DFT results

* Zr2CN [R-3m, rhombohedral]: GGA-PBEsol average DOS within approximately ±0.2 eV of the Fermi level 0.266 states/eV per atom
* cubic zirconium(III) nitride: RPBE mean atomic volume 12.4 Å^3/atom; vs observed: volume = 11.99 Å³/atom (diffraction)
* Ba3ZrSn2O9 [P4/mmm, tetragonal], -1.2% equibiaxial strain in (001): GGA-PBEsol hole effective mass m_h* harmonically averaged over directions 1.721 m_e
* L11 CuPt [R-3m]: GGA-PBEsol calculated energy band gap 0.00 eV
* Se (elemental selenium) [Pm-3m, cubic], initial space group: Pm-3m: LDA average DOS within approximately ±0.2 eV of the Fermi level 0.468 states/eV per atom, mean carrier speed at the Fermi energy 16.64 10⁵ m/s
* CdS2 [Pa-3, cubic], constrained to the ZnS2 lattice: GGA-PBE average nearest-neighbour interatomic distance 2.205 Å, average distance from the Cd site to its 6 nearest neighbors 2.551 Å
* 4H-carborundum [P63mc, hexagonal], initialized in form 2 of P63mc: MEAM (force field) mean atomic volume 10.4 Å^3/atom; vs observed: SiC (R3m): volume = 10.36 Å³/atom (diffraction)
* zinc-blende AlAs [F-43m]: PET-MAD-S 1.6 (machine-learned potential) incompressibility 68 GPa; vs observed: bulk modulus = 78.1 GPa
* MoSn2 [P6222, hexagonal]: GGA-PBE Hill shear modulus 67.58 GPa, VRH-averaged elastic modulus E 170.1 GPa, second-order elastic constant C11 205.0 GPa, second-order elastic constant C12 61.79 GPa, second-order elastic constant C13 71.64 GPa
* ZrTi2 [P6/mmm, hexagonal]: GGA-PBE calculated energy band gap 0.00 eV
* ordered W0.375Mo0.625N [P-3m1, trigonal]: GGA-PBEsol heat of formation -0.57 eV atom⁻¹
* ordered NaBr0.25Cl0.75 [Pm-3m, cubic], +4.5% equibiaxial strain in (001): revPBE+D3(BJ) calculated smallest direct gap 4.888 eV
* YLuTa2O8 [P2], at 1.5 GPa: MACE-MPA-0+D3(BJ) (machine-learned potential) mean atomic volume 12.0 Å^3/atom
* ordered InTe0.25Se0.625S0.125, 2D sheet, uniaxial strain ε_yy = -3%, y in-plane and ⊥ shortest lattice vector: GGA-PBEsol conduction band minimum below the vacuum level 4.20 eV
* ordered TaSi0.75Ge0.25 [Pmmm, orthorhombic]: LDA average DOS within approximately ±0.2 eV of the Fermi level 0.423 states/eV per atom
* ordered LaGa0.5Al0.5O3 [R-3, rhombohedral]: GGA-PBEsol (remark: doubtful) hole effective mass m_h* harmonically averaged over directions 1.607 m_e
* Al4GeO8 [C2/m]: GGA-PBEsol heat of formation -2.82 eV atom⁻¹
* Na3CaBiSe4 [P-43m, cubic]: GGA-PBEsol volumetric mass density 3.726 g/cm3, average nearest-neighbour interatomic distance 2.836 Å, unit-cell parameter a 6.561 Å, average distance from the Bi site to its 4 nearest neighbors 2.851 Å
* Bi2Te [P4/nmm, tetragonal]: LDA (VWN) average DOS within approximately ±0.2 eV of the Fermi level 0.629 states/eV per atom
* K2TaNbO6 [R3m], +3% biaxial strain in the (0001) plane: PET-OMAD-S (machine-learned potential) mean atomic volume 13.3 Å^3/atom
* Cs4H4Se3SO16 [P1, triclinic], shear strain of +4.5% between the [100] and [010] directions: GGA-PBEsol CBM effective mass 0.75 m_e
* 10H-zinc monosulfide, +3% equibiaxial strain in (10-10): SevenNet-0 (machine-learned potential) mean atomic volume 21.0 Å^3/atom; vs observed: unstrained ZnS (10-layer polytype, P63mc): volume = 19.76 Å³/atom (diffraction)
* ZrWMo2N4 [P2/m, monoclinic], -1% equibiaxial strain in (010): GGA-PBE average DOS within approximately ±0.2 eV of the Fermi level 0.453 states/eV per atom, ΔE vs. the undeformed cell 4.103 meV per atom, mean in-plane stress σ_∥ (positive = tensile) -6.356 GPa
* ordered Co2Hf0.5Zr0.5Si2 [C2/m, monoclinic], -0.75% equibiaxial strain in (100): GGA-PBE maximum distance from Zr to its first-shell neighbors 3.056 Å, out-of-plane strain normal to (100) 0.562 %
* ordered Al0.5Ga0.5P0.75As0.25 [Pm, monoclinic], under 1 GPa: GGA-PBE hole effective mass m_h* harmonically averaged over directions 0.292 m_e
* Pt3ZnO6 [Cmmm, orthorhombic]: HSE06@PBE calculated smallest direct gap 1.340 eV
* NiW2 [Fm-3m, cubic]: LDA average DOS within approximately ±0.2 eV of the Fermi level 1.235 states/eV per atom, mean carrier speed at the Fermi energy 3.925 10⁵ m/s
* TiSiO4 (titanium orthosilicate) [P-3m1, trigonal], under 2 GPa: r²SCAN unit-cell parameter a 5.387 Å, c lattice constant 9.473 Å, volumetric mass density 1.952 g/cm3, average nearest-neighbour interatomic distance 1.678 Å, shortest Ti–X distance (X in the first shell) 1.762 Å, maximum distance from Ti to its first-shell neighbors 1.813 Å
* SmRuSi [P4/nmm, tetragonal]: LDA (VWN) average DOS within approximately ±0.2 eV of the Fermi level 4.420 states/eV per atom, DOS spin polarization near E_F 91.19 %, maximum local spin moment 5.636 μB
* WC-type niobium(III) nitride, constrained to the WN lattice: RPBE average DOS within approximately ±0.2 eV of the Fermi level 0.092 states/eV per atom
* Li2VNbO6 [R3, rhombohedral], constrained to the Li2TaNbO6 lattice: GGA-PBE hole effective mass m_h* harmonically averaged over directions 2.621 m_e
* AuCuIn2Sn4 [P-3m1, trigonal], -2.4% equibiaxial strain in (10-10): GGA-PBEsol calculated energy band gap 0.00 eV